Computed values

## NbPd8 [I4/mmm], (100) surface, 8.2 Å film
r2SCAN results
surface energy: 1.96 J/m²

## BaRu2BP (1 0 0) surface [I4mm, no. 107], 4.0 Å film
TM results
remark: doubtful: it includes the strain energy of another functional's geometry
surface energy: 1.89 J/m²

## ordered Ga0.625Al0.375P [Cm, no. 8], neutral missing P atom (site 5 of 8), 32-atom cell
HSE06 results
remark: doubtful
net spin magnetic moment per cell: 0.000 Bohr magnetons
largest local magnetic moment (spin contribution): 0.000 Bohr magnetons

## HfMoN [P4/nmm, no. 129]
MACE-MPA-0 (machine-learned potential) results
min. optical phonon freq. at Γ (imag. as negative): 116.4 cm-1

## La2GeI2 [R-3m, no. 166], As substituting for Ge, 1 in 7
r2SCAN+D3(BJ) results
calculated widest DOS gap near the Fermi level EF: 0.593 eV
calculated E_gap (HOMO-LUMO): 0.000 eV

## Au5Cu2 (0 0 1) surface [C2/c, no. 15], 3.6 Å film
HSE06 results
workfunction: 4.61 eV

## InGa3Al2P6 [Pmm2, no. 25]
PBEsol results
incompressibility: 82 GPa

## CaCu3 [R-3m], (11-20) surface, 8.2 Å film
PET-MAD-S 1.6 (machine-learned potential) results
surface energy: 1.22 J/m²

## AgTlI2 [I4/mcm, no. 140], neutral I interstitial, 32-atom cell, from the pure elements
PET-OMat-S (machine-learned potential) results
ΔEf: 1.13 eV

## palmierite-type Ba3Nb2O8, Ge substituting for O (2-fold site), 1 in 32
HSE06 results
substitution energy E_sub: 7.57 eV

## SrPdAgSi2 [I-4m2], (100) surface, 6.5 Å film
vdW-DF3-opt2 results
mean density of states in a window of roughly ±0.2 eV centred on EF: 0.635 states/eV per atom

## Hf2TiN3 [P21/m, no. 11]
r2SCAN results
a-axis lattice constant: 5.444 Å
length of lattice vector b: 3.149 Å
unit-cell parameter c: 7.683 Å

## GaAlNP (11-20) surface [P3m1, no. 156], 7.0 Å film
WC results
remark: doubtful: it includes the strain energy of another functional's geometry
surface energy: 0.54 J/m²

## ScNiSn [F-43m, no. 216], Au substituting for Ni, 1 in 8
r2SCAN results
mean density of states in a window of roughly ±0.4 eV centred on EF: 0.806 states/eV per atom

## MgVO2 [C2/m, no. 12], Sr substituting for Mg, 1 in 8
PBEsol results
net spin magnetic moment per cell: 0.047 Bohr magnetons
largest local magnetic moment (spin contribution): 2.076 Bohr magnetons

## CsBr3 (11-20) surface [R-3m, no. 166], 16.0 Å film
v2-sregTM results
IP: 6.39 eV

## ZnRe2O8 [P-3m1, no. 164], two-dimensional crystal, 1 layer
HSE06+D3(BJ) results
EA: 4.40 eV

## ZnO [F-43m, no. 216], Fe substituting for Zn, 1 in 16
HSE06 results
remark: doubtful: it includes the strain energy of another functional's geometry
substitution energy E_sub: 0.53 eV

## Cu4CrSe4 [I-42m, no. 121], Mo substituting for Cr, 1 in 4
PBEsol results
mean density of states in a window of roughly ±0.4 eV centred on EF: 0.451 states/eV per atom
spin polarisation in the vicinity of the Fermi level: 78.07 %
net spin magnetic moment per cell: 8 Bohr magnetons
largest local magnetic moment (spin contribution): 2.622 Bohr magnetons

## TiNb2Mn3 (1 1 0) surface [P4/mmm, no. 123], 8.5 Å film
mBEEF results
remark: doubtful
workfunction: 4.55 eV

## SrNiGe2 [Cmcm, no. 63]
r2SCAN results
a-axis lattice constant: 4.404 Å
length of lattice vector b: 17.16 Å
unit-cell parameter c: 4.177 Å
ρ: 6.133 g cm⁻³
mean NN distance: 2.592 Å
shortest interatomic distance: 2.379 Å
lab value: a = 4.429, b = 17.42, c = 4.2 Å (single crystal, single-crystal X-ray diffraction, on the paper's own axes)

## Ni2AuGa [P4/mmm], neutral Au-on-Ni antisite, 32-atom cell
r2SCAN results
mean density of states in a window of roughly ±0.4 eV centred on EF: 0.389 states/eV per atom

## Zr3AlC [Cmcm, no. 63]
PBEsol results
mean density of states in a window of roughly ±0.4 eV centred on EF: 0.713 states/eV per atom

## VWRhPt [Pmmm, no. 47], Ni substituting for Pt, 1 in 8
HSE06 results
substitution energy E_sub: 1.23 eV

## Mg2Hf2Ti [I4/mmm, no. 139], neutral H interstitial defect, 25-atom cell
PBEsol results
mean density of states in a window of roughly ±0.4 eV centred on EF: 0.704 states/eV per atom

## TaNbPt2Si2 [Pmn21, no. 31]
M06-SX results
calculated electronic band gap: 0.00 eV

## La5GaTe8 [I-4], neutral La vacancy (site 1 of 2), 28-atom cell
PBEsol results
mean radial displacement of the defect's first coordination shell (positive outward): -0.030 Å
maximum displacement of a host atom from its unrelaxed position: 0.452 Å

## KCu2BiCl6 [P-1, no. 2], neutral missing Cl atom, 30-atom cell, from the pure elements
PBEsol results
ΔEf: 2.61 eV

## Zr4FeCu3 (1 1 0) surface [P4/mmm, no. 123], 9.0 Å film
r2SCAN results
remark: doubtful
workfunction: 3.81 eV

## Hf6Fe5Ni (0 0 1) surface [Immm, no. 71], 6.6 Å film
HISS results
mean density of states in a window of roughly ±0.2 eV centred on EF: 0.389 states/eV per atom
spin polarisation in the vicinity of the Fermi level: 4.61 %
largest local magnetic moment (spin contribution): 2.641 Bohr magnetons

## Ga6Al2N3As5 [P1, no. 1], O substituting for N (site 2 of 3), 1 in 6
r2SCAN+D3(BJ) results
remark: doubtful
substitution energy E_sub: -1.92 eV

## ScZrRuCo (1 1 0) surface [F-43m, no. 216], 11.2 Å film
PET-OMat-S (machine-learned potential) results
surface energy: 1.75 J/m²